r²SCAN gives Zr2Si (space group I4/mcm) (+2.4% uniaxial strain along [110]) a volume of 19.7 Å^3/atom. Experiment gives unstrained Zr2Si (I4/mcm) a volume of 19.39 Å³/atom (diffraction).
GFN1-xTB (tight binding) predicts that ordered Ga0.8Al0.2P0.4As0.6 (space group Imm2, orthorhombic) has a volume of 23.0 Å^3/atom.
MACE-MPA-0 (machine-learned potential) gives PtNiCu3Al5 (space group P4mm) (remark: without LO-TO splitting) a top zone-centre optical mode of 337 1/cm.
r2SCAN-L gives ordered Sr0.5Ca0.5Pd4Sn2 (space group I422, tetragonal) (on the lattice of SrCaNi8Sn4) a DOS near E_F (about ±0.4 eV) of 0.363 states/eV per atom.
r²SCAN predicts that Mn4NbTi3 (space group Fmmm, orthorhombic) (remark: doubtful: it includes the strain energy of another functional's geometry) has an enthalpy of formation of -0.05 eV/atom.
SevenNet-l3i5 (machine-learned potential) gives GaAuCd (space group Pnma, orthorhombic) a volume of 20.0 Å^3/atom.
GGA-PBEsol gives UFeGa (space group P-62m) (+0.8% uniaxial strain along [0001]) a unit-cell parameter a of 6.411 Å, a c lattice constant of 3.947 Å, a mass per unit volume of 12.89 g cm⁻³, an average nearest-neighbor distance ⟨d_NN⟩ of 2.569 Å, a smallest first-neighbour distance of iron of 2.488 Å and a longest Fe bond length in the first coordination shell of 2.749 Å. Experiment gives unstrained UFeGa (Fe2P type, P-62m) a = 6.731 Å.
HISS predicts that Nb2Mo5 (space group C2/m) (+1.5% biaxial strain in the (001) plane) has a volume of 16.2 Å^3/atom.